Calculated properties

[HSEsol] Tl3SbS3 (space group R3m): calculated minimum direct energy gap = 1.87 eV, D_calc = 7.19 g cm⁻³, E_hull (compound itself excluded from the hull) = -2 meV per atom
[hybrid DFT (HSE06)] CsBe2F5 (space group P31m): calculated minimum direct energy gap = 8.86 eV, D_calc = 3.22 g cm⁻³, E_hull (compound itself excluded from the hull) = 15 meV per atom
[hybrid DFT (HSE06)] Tl2PbHfS4 (space group P2/m): calculated minimum direct energy gap = 1.10 eV
[hybrid DFT (HSE06)] BaF2 (space group P-62m): calculated minimum direct energy gap = 8.42 eV; vs measured: BaF2 (Fm-3m): smallest direct gap = 11.0 eV (far-UV reflectance)
[hybrid DFT (HSE06)] CuPaN2 (space group R-3m): calculated minimum direct energy gap = 2.96 eV
[hybrid DFT (HSE06)] PbFCl-type SrIF: calculated minimum direct energy gap = 5.49 eV
[hybrid DFT (HSE06)] SiAs (space group P2/m): calculated minimum direct energy gap = 2.07 eV; vs measured: SiAs (C2/m): band gap = 1.45 eV (powder, diffuse reflectance)
[HSEsol] Sr2ZnO2Br2 (space group P21/m): calculated minimum direct energy gap = 3.90 eV, D_calc = 4.12 g cm⁻³, E_hull (compound itself excluded from the hull) = 142 meV per atom
[DFT (r2SCAN)] NaFeS2 (space group R3): calculated minimum direct energy gap = 1.27 eV
[r²SCAN+U] TlVF3 (space group P63/mmc): calculated minimum direct energy gap = 1.79 eV
[hybrid DFT (HSE06)] RbPaSe3 (space group Pnma): calculated minimum direct energy gap = 2.29 eV
[r²SCAN+U] CdFeF6 (space group P-1): calculated minimum direct energy gap = 0.53 eV